Simulation summary

DFT-PBE gives Cu2HN (space group R3m) a volume per atom of 10.0 Å³/atom.
DFT-PBEsol gives NbWAsP3 (space group Cm) (at 16 GPa) a maximum first-shell bond length around tungsten of 2.629 Å and a volume change of -7.510 %.
PBE+D3(BJ) predicts that TiSn3S4Se4 (space group P3m1) (+0.75% biaxial strain in the (0001) plane) has an out-of-plane strain ε_⊥ for the (0001) orientation of -0.596 %.
Tersoff (force field) predicts that α-quartz SiO2 (at 5 GPa) has a volume per atom of 12.9 Å³/atom. Experimentally, SiO2 (P3221) at ambient pressure has a volume of 12.56 Å³/atom (diffraction).
MACE-MPA-0 (machine-learned potential) gives BaMg2Bi2 (space group P-3m1) (on the lattice of BaMg2Sb2) a bulk modulus K of 46 GPa.
DFT-PBEsol gives ordered MgSn0.5Si0.5N2 (space group I-4) (+3% biaxial strain in the (001) plane, other dimensions held) a calculated minimum direct energy gap of 2.115 eV.
MACE-MPA-0 (machine-learned potential) gives NiPt5Co2Si8 (space group Cm) a G_Hill of 79.40 GPa, a Hill-averaged Young's modulus of 208.8 GPa, a Hill-averaged Poisson ratio of 0.315, a longitudinal wave velocity of the polycrystalline aggregate of 5.364 km/s, a polycrystalline shear wave velocity of 2.788 km/s and a Θ_D (elastic) of 385.6 K.
DFT-r2SCAN predicts that PdAu3Sn (space group P3m1) has a density of 13.79 g/cc, an average nearest-neighbor distance ⟨d_NN⟩ of 2.735 Å, a unit-cell parameter a of 4.482 Å, a length of lattice vector c of 5.649 Å and a mean distance between the tin site and the 8 closest atoms of 2.910 Å.
PBE+D3(BJ) predicts that AlGa3NAs3 (space group Cm) (remark: doubtful) has an electronic DOS in a window of about ±0.2 eV centered on the Fermi energy of 0.046 states/eV per atom.
DFT-PBEsol predicts that Cd2MgS3 (space group P3m1) (+3.6% biaxial strain in the (0001) plane) has a volume per atom of 25.0 Å³/atom.
GFN1-xTB (tight binding) predicts that WSe3 (space group P4/ncc) (remark: doubtful: it relaxed to a cell whose proportions differ from the given one's by over 8%) has a volume per atom of 25.9 Å³/atom.
PBE+D3(BJ) predicts that ordered ReS1.5Se0.5 (space group P3m1) has an electronic DOS in a window of about ±0.2 eV centered on the Fermi energy of 0.768 states/eV per atom.
DFT-r2SCAN predicts that zinc-blende AlN has a volume per atom of 10.4 Å³/atom. As measured, AlN (P63mc) has a volume of 10.43 Å³/atom (diffraction).
rVV10 predicts that ordered W0.5Mo0.5Te2 (space group P-6m2) (+0.8% uniaxial strain along [1-100]) (remark: without LO-TO splitting) has a highest Γ-point phonon frequency of 271 cm^-1.
PBE+U predicts that Ru2Mn2O7 (space group Fd-3m) has a largest local spin magnetic moment μ_spin of 4.550 μB.
HSE06@PBE gives a sheet of Ge3S4Se2 (on the lattice of Sn3S4Se2) a calculated minimum direct energy gap of 1.129 eV.